DFT results

CdGaSbSe (#160) was studied in r2SCAN+rVV10, where its formation energy from the elements equals -0.45 eV/atom.

the Ti₂NbMo₂(112̄0) surface (#166) was studied in the study of adsorption in HSE06 (starting from r2SCAN's structures), where its DFT-HSE06 adsorption energy of atomic hydrogen equals -1.14 eV, its DFT-HSE06 adsorption energy of atomic nitrogen equals -2.80 eV and its hydrogen adsorption energy minus nitrogen adsorption energy with the HSE06 hybrid functional equals 1.66 eV.

Within DFT (r2SCAN), ThHf₃N₅ (#63) is found to have a bulk modulus K of 235 GPa.

Within DFT (r2SCAN), the (131) surface of La5Ge6 (Cmmm) is found to have a surface formation energy of 0.74 J/m^2.

Within RPBE, ScTi4N5 (Immm) is found to have a RPBE adsorption energy of H of 0.35 eV.

Ac₅Rh₂O₁₂ (#12) was studied in DFT (r2SCAN), where its D_calc equals 8.05 g/cm³, its E_compound − E_competing phases equals -16 meV atom⁻¹, its cohesive energy Ec equals 6.02 eV/atom and its D(EF) equals 0.19 per eV per atom.

Within DFT (r2SCAN), LaAgO2 (R-3m) is found to have a D_calc of 5.95 g/cm³, an E_compound − E_competing phases of 23 meV atom⁻¹ and a cohesive energy Ec of 5.49 eV/atom.

Experiment gives BiSbTeSe2 (alloy, R-3m) a band gap of 0.26 eV (5 K, onset of infrared transmittance). Within hybrid DFT (HSE06), BiSbTeSe₂ (#160) is found to have a theoretical minimum vertical gap between the valence and conduction bands of 0.73 eV.

Within hybrid DFT (HSE06), Ca5AlTi3TaSi5O25 (P-1) is found to have a total magnetic moment per atom of 0.00 μB per atom.

Within DFT (r2SCAN), SrCu₃O₄ (#65) is found to have an atomic volume of 13.3 Å³ per atom.

AgCd2InSe4 (I-42m) was studied in hybrid DFT (HSE06), where its formation energy from the elements equals -0.66 eV/atom.

In the lab, SnB2O3F2 (P31m) shows a band gap of 5.1 eV (powder, UV-vis reflectance). SnB₂O₃F₂ (#157) was studied in hybrid DFT (HSE06), where its theoretical band-gap energy equals 5.75 eV.

Cu₃Nb₂O₈ (#2) was studied in r2SCAN+U, where its D_calc equals 5.59 g/cm³ and its E_compound − E_competing phases equals 16 meV atom⁻¹.

Within DFT (r2SCAN), the nitrogen self-interstitial in Mo₃Zn₃N (#227) is found to have an interstitial nitrogen binding energy of -0.58 eV, a partial atomic volume of a single added N atom of 6.6 Å3 and a difference in total cell magnetic moment (with minus without one interstitial N atom) of 0.00 μ_B.

Within r2SCAN+rVV10, Ho₅Co₂Bi (#140) is found to have a D_calc of 10.04 g/cm³, an E_compound − E_competing phases of 53 meV atom⁻¹ and a D(EF) of 0.61 per eV per atom.

Within r2SCAN+rVV10, NiCd2In (P63/mmc) is found to have a total magnetic moment per atom of 0.00 μB per atom.